DFT results

* AlMn3Mg2Se8 (R-3m), substitutional gallium on the magnesium site (Ga_Mg), 1 in every 4 substituted: PBEsol near-Fermi-level density of states (DOS, window half-width ≈ 0.4 eV) 0.415 states/eV per atom, spin polarisation near the Fermi level 41.08 %, net magnetic moment of the simulation cell (spin only) 24.27 μ_B, largest local magnetic moment (spin contribution) 3.778 μ_B
* NbSi2C3 (P3m1): RPBE near-Fermi-level density of states (DOS, window half-width ≈ 0.4 eV) 0.360 states/eV per atom
* ordered Ta0.25Nb0.75N (P-6m2), substitutional hafnium on the tantalum site (Hf_Ta), 1 in every 4 substituted: PBE (remark: doubtful) near-Fermi-level density of states (DOS, window half-width ≈ 0.4 eV) 0.186 states/eV per atom
* TaTiTe4 (P-3m1), substitutional hafnium on the titanium site (Hf_Ti), 1 in every 4 substituted: TPSS near-Fermi-level density of states (DOS, window half-width ≈ 0.4 eV) 0.531 states/eV per atom
* GeSSe (P-3m1), substitutional indium on the germanium site (In_Ge) (next to 6 Se), with 12.5% indium: LDA near-Fermi-level density of states (DOS, window half-width ≈ 0.4 eV) 0.246 states/eV per atom
* WNbS4, substitutional tantalum on the niobium site (Ta_Nb) in a sheet, 1 in every 6 substituted: GFN1-xTB (tight binding) near-Fermi-level density of states (DOS, window half-width ≈ 0.4 eV) 0.541 states/eV per atom
* maslovite (BiPtTe): optB88-vdW near-Fermi-level density of states (DOS, window half-width ≈ 0.4 eV) 0.451 states/eV per atom
* HfTi3CN3 (R3m): PBE near-Fermi-level density of states (DOS, window half-width ≈ 0.4 eV) 0.359 states/eV per atom
* Zr2TiN3 (P-3m1), F substituting for N (next to 3 Ti and 3 Zr), 16.7% F: PBE near-Fermi-level density of states (DOS, window half-width ≈ 0.4 eV) 0.447 states/eV per atom
* HfRuSr2O6 (I4/m), substitutional fluorine on the oxygen site (F_O) (4-fold site), with 8.33% fluorine: LDA (remark: doubtful: the average over energy may be far from the value at the Fermi level itself, and can even change the other way) near-Fermi-level density of states (DOS, window half-width ≈ 0.4 eV) 0.366 states/eV per atom, spin polarisation near the Fermi level -49.44 %
* Pd3PtSi3Ge (Cc): PBEsol near-Fermi-level density of states (DOS, window half-width ≈ 0.4 eV) 0.265 states/eV per atom, formation energy referenced to the Cmc21 phases of PtPd3Si4 and PtPd3Ge4 11.66 meV atom⁻¹
* rutile ruthenia: LDA near-Fermi-level density of states (DOS, window half-width ≈ 0.4 eV) 0.680 states/eV per atom
* Ti2Zr3HfN6 (Amm2): PBEsol near-Fermi-level density of states (DOS, window half-width ≈ 0.4 eV) 0.363 states/eV per atom
* Nb3Bi (Pm-3n): PBEsol near-Fermi-level density of states (DOS, window half-width ≈ 0.4 eV) 0.683 states/eV per atom, G_VRH 72.77 GPa, E_Hill 191.6 GPa, C11 306.9 GPa, C12 107.5 GPa, C44 58.83 GPa
* Pt6FeMn (P4/mmm): PBE near-Fermi-level density of states (DOS, window half-width ≈ 0.4 eV) 0.896 states/eV per atom, spin polarisation near the Fermi level -6.53 %, largest local magnetic moment (spin contribution) 3.822 μ_B
* hexagonal dipalladium silicide: AM05 near-Fermi-level density of states (DOS, window half-width ≈ 0.4 eV) 0.204 states/eV per atom
* Ru3LaSi2 (P6/mmm): PBEsol near-Fermi-level density of states (DOS, window half-width ≈ 0.4 eV) 0.886 states/eV per atom
* CuPtAg (P3m1), substitutional gold on the platinum site (Au_Pt), with 25% gold: PBEsol near-Fermi-level density of states (DOS, window half-width ≈ 0.4 eV) 0.399 states/eV per atom
* TaTiSi4 (C2), substitutional germanium on the silicon site (Ge_Si) (site 1 of 4), 1 in every 20 substituted: r2SCAN near-Fermi-level density of states (DOS, window half-width ≈ 0.4 eV) 0.393 states/eV per atom
* GaAl (Aem2), Pb substituting for Ga, 1 in 16: revPBE near-Fermi-level density of states (DOS, window half-width ≈ 0.4 eV) 0.274 states/eV per atom
* GaMo4Se8 (F-43m): PBEsol (remark: doubtful) near-Fermi-level density of states (DOS, window half-width ≈ 0.4 eV) 0.379 states/eV per atom, spin polarisation near the Fermi level -19.62 %
* rhenium ditelluride (Pa-3): optB88-vdW (remark: doubtful) near-Fermi-level density of states (DOS, window half-width ≈ 0.4 eV) 0.992 states/eV per atom
* Ti5Zr (P-6m2), substitutional tantalum on the zirconium site (Ta_Zr), 1 in every 4 substituted: AM05 near-Fermi-level density of states (DOS, window half-width ≈ 0.4 eV) 1.239 states/eV per atom
* iron monoxide (P4_2/mmc): PBE+U (remark: not the ground state) near-Fermi-level density of states (DOS, window half-width ≈ 0.4 eV) 0.033 states/eV per atom, spin polarisation near the Fermi level -21.00 %, largest local magnetic moment (spin contribution) 3.758 μ_B; vs measured: FeO (Fm-3m): ordered moment = 4.03 μB (for Fe, for the composition Fe₀.₉₉O, at 8 K, by neutron diffraction, on a powder)
* TiMoSi2 (Pmn21), Zr substituting for Ti, 25% Zr: rSCAN near-Fermi-level density of states (DOS, window half-width ≈ 0.4 eV) 0.498 states/eV per atom
* CaCu5-type Ni5Y: r2SCAN near-Fermi-level density of states (DOS, window half-width ≈ 0.4 eV) 0.858 states/eV per atom, spin polarisation near the Fermi level -50.96 %, largest local magnetic moment (spin contribution) 0.509 μ_B
* D023 ZrAl3 (I4/mmm), Hf substituting for Zr, 25% Hf: PBEsol near-Fermi-level density of states (DOS, window half-width ≈ 0.4 eV) 0.290 states/eV per atom
* Si2CGe (P3m1), neutral vacant germanium site (Va_Ge), cell size N_atoms = 36: optB88-vdW near-Fermi-level density of states (DOS, window half-width ≈ 0.4 eV) 0.141 states/eV per atom
* ordered Hf0.5Zr0.5 (P-6m2): PBE near-Fermi-level density of states (DOS, window half-width ≈ 0.4 eV) 0.956 states/eV per atom
* Mo3CP2 (R32), S substituting for C, 1 in 4: LDA near-Fermi-level density of states (DOS, window half-width ≈ 0.4 eV) 0.442 states/eV per atom
* Zn4Th (I4/mmm), neutral vacant zinc site (Va_Zn) (5-fold site), (001)-oriented, in-plane biaxial strain of -1.5%, supercell size 25 atoms: PBEsol near-Fermi-level density of states (DOS, window half-width ≈ 0.4 eV) 0.670 states/eV per atom
* ordered Ti2Mo0.5W0.5NiSi4 (Cm): PBE near-Fermi-level density of states (DOS, window half-width ≈ 0.4 eV) 0.464 states/eV per atom, formation energy referenced to the Pm phases of Ti2MoNiSi4 and Ti2WNiSi4 -0.284 meV atom⁻¹